HSE06 run on beryllium copper telluride BeCu3Te4 [P-43m, cubic] finished: density of electronic states g(E) within roughly 0.2 eV on either side of the Fermi level = 0.417 states/eV per atom, Hill-averaged shear modulus G_H = 11.84 GPa, polycrystalline Young's modulus (Hill) = 33.23 GPa, elastic stiffness constant C11 = 69.86 GPa, elastic stiffness constant C12 = 51.15 GPa, elastic stiffness constant C44 = 13.86 GPa
PBEsol run on lanthanum nickel vanadium oxide La2NiVO6 [R-3, rhombohedral], pressurized to 3 GPa finished: density of electronic states g(E) within roughly 0.2 eV on either side of the Fermi level = 0.488 states/eV per atom, spin polarisation of the electronic states near the Fermi level = -99.91 %, highest spin moment of any atom = 1.387 μB
LDA run on MgAg2Cd [P4/mmm] finished: density of electronic states g(E) within roughly 0.2 eV on either side of the Fermi level = 0.255 states/eV per atom
PBEsol+SOC run on intermetallic CoNi [P4/nmm, tetragonal] finished: density of electronic states g(E) within roughly 0.2 eV on either side of the Fermi level = 1.109 states/eV per atom, highest spin moment of any atom = 1.632 μB, maximum absolute local orbital moment = 0.071 μB [lab value: CoNi (alloy, Fm-3m): ordered moment 1.8 μB (for Co, neutron diffuse scattering)]